First-principles data

Y2NiAu in Fm-3m by r2SCAN -> average volume per atom 21.3 Å^3/atom
trigonal EuNb2VN4 in P-3m1 by r2SCAN -> average volume per atom 11.2 Å^3/atom
triclinic CuNi2TeO6 in P1 by r2SCAN -> average volume per atom 10.4 Å^3/atom
trigonal La2O2Se in P-3m1 by PBE -> average volume per atom 20.9 Å^3/atom [experiment: volume = 20.44 Å³/atom (diffraction)]
rhombohedral PdBr2 in R-3m by r2SCAN+rVV10 -> average volume per atom 25.1 Å^3/atom [experiment: PdBr2 (C2/c): volume = 27.39 Å³/atom (diffraction)]
Sm3PbC in Pm-3m by r2SCAN -> average volume per atom 25.6 Å^3/atom
triclinic Pb2Cu2OF6 in P1 by r2SCAN -> average volume per atom 14.6 Å^3/atom
trigonal Fe2Ru(CN)6 in P-31m, non-spin-polarized by r2SCAN -> average volume per atom 12.0 Å^3/atom
tetragonal Na2PbSiO5 in P4/nmm by r2SCAN -> average volume per atom 12.9 Å^3/atom
Sr2CuO2I in R-3m by r2SCAN -> average volume per atom 23.9 Å^3/atom
Gd4BiO4Br in P42/mmc by r2SCAN+rVV10 -> average volume per atom 19.6 Å^3/atom
trigonal CsAg3Te2 in P-3m1 by r2SCAN -> average volume per atom 29.8 Å^3/atom